When rhombohedral BaPdAgGa (No. 160) is calculated with PBEsol, the bulk modulus B is 54 GPa.

When tetragonal MgIrGa (No. 107) ((001)-plane biaxial strain: +1%) is calculated with HSE06, the density of states within about 0.2 eV of the Fermi energy is 0.263 states/eV per atom, the average band velocity magnitude at EF is 3.268 10⁵ m/s, the ΔE vs. the undeformed cell is 2.360 meV/atom and the mean in-plane stress (negative in compression) is 2.376 GPa.

When tetragonal Li2AgAsS4 (No. 121) is calculated with PBEsol, the static dielectric constant ε0 is 8.7.

We ran r2SCAN on monoclinic HfO2 (P21/c) (+1% uniaxial strain along [001]) and found that its unit-cell parameter a is 5.093 Å, its lattice parameter b is 5.138 Å, its length of lattice vector c is 5.322 Å, its ρ_calc is 10.18 g/cc, its mean nearest-neighbour (NN) spacing is 2.063 Å and its minimum first-shell distance around O is 2.029 Å. When HfO2 (P21/c) is measured, a = 5.117, b = 5.175, c = 5.291 Å (on the paper's own axes). When unstrained HfO2 (monoclinic, baddeleyite type, P21/c) is measured, the density is 10.108 g/cm³ (298 K, X-ray density).